Computed values

compound; space group; case; theory; remark; result; measured
Sc3As2S; Immm, no. 71; pressurized to 10 GPa; hybrid DFT (HSE06); without LO-TO splitting; top zone-centre optical mode 337 1/cm; -
Mg-Zr-Zn compound MgZrZn2; Fm-3m, no. 225; -; vdW-DF-cx; -; "density of states N(E) averaged over approximately E_F ± 0.2 eV 0.323 states/eV per atom; mean magnitude of the group velocity on the Fermi surface 5.424 10⁵ m/s"; -
Ba-Au-Sn compound Ba2Au2Sn; C2/m, no. 12; -; DFT-PBEsol; -; density of states N(E) averaged over approximately E_F ± 0.4 eV 0.442 states/eV per atom; -
Fe-Rh-In compound FeRh2In; P4/mmm, no. 123; pressurized to 12 GPa; hybrid DFT (HSE06); without LO-TO splitting; top zone-centre optical mode 283 1/cm; -
Ca2ScNbO6 (calcium scandium niobium oxide); Fm-3m, no. 225; -; hybrid DFT (HSE06); -; calculated VBM–CBM gap 4.3 eV; -
Ti3AlC (titanium aluminum carbide); Pm-3m, no. 221; -; DFT (r2SCAN); -; bulk modulus B_0 162 GPa; bulk modulus 140.4 GPa (powder)
Rb2MoCl4Br2; I4/mmm, no. 139; -; PET-OMat-S (machine-learned potential); -; bulk modulus B_0 10 GPa; -
CsLiTeBr4Cl2; C2, no. 5; -; LAK; -; electron effective mass m* 1.46 m₀; -